First-principles data

PBEsol run on CoCuRh4O8 (F-43m), -0.75% uniaxial strain along [001] finished: volume = 10.8 Å³/atom
PBEsol run on tetragonal Cu₂GaInSe₄ (I4̄, tetragonal) finished: formation energy from the elements = -0.43 eV atom⁻¹
GFN1-xTB (tight binding) run on Ge3C5 (Cm), at 6 GPa finished: volume = 12.2 Å³/atom
PBEsol run on rhombohedral TiNbCAs (R3m, rhombohedral) finished: in-plane ρ_0 × λ (⊥ c) = 19.87 10⁻¹⁶ Ω m², c-axis resistivity–mean free path product = 60.29 10⁻¹⁶ Ω m²
HSE06@PBE run on In3GaSe2S2 (P3m1), +4.5% biaxial strain in the (0001) plane (remark: doubtful: the step to a band edge, which was taken from another method's bands, may not hold here) finished: theoretical energy gap = 0.00 eV
revPBE+D3(BJ) run on CdBr₂, nanosheet finished: E_vac − E_CBM = 3.68 eV
RPBE run on Cd2Zn2S3Se (P3m1) finished: volume = 25.1 Å³/atom
PBE run on rhombohedral Co₃PtGeSi₃ (R3, rhombohedral) finished: formation energy from the elements = -0.41 eV atom⁻¹
HSE03 run on hexagonal MoSeTe (P6̄m2, hexagonal), biaxially strained by +2.4% in the (0001) plane finished: theoretical energy gap = 0.49 eV
LDA run on tetragonal PtMnSb (I4̄m2, tetragonal) (remark: not the ground state) finished: DOS within ~0.4 eV of E_F = 0.536 states/eV per atom, largest atomic spin magnetic moment = 3.716 Bohr magnetons; vs measured: PtMnSb (F-43m): ordered moment 4.02 μB (for Mn, XMCD sum rules)
PBEsol run on tetragonal NaSbHf₂O₆ (I4̄2m, tetragonal) finished: mass density = 7.775 g/cm3, mean nearest-neighbour distance = 2.143 Å, lattice parameter along the a axis = 5.579 Å, length of lattice vector c = 8.203 Å, average of the 4 shortest interatomic distances from the Sb site = 2.315 Å
MEAM (force field) run on orthorhombic Pd (Cmcm, orthorhombic) finished: total energy with respect to the face-centered cubic phase = 190.5 meV atom⁻¹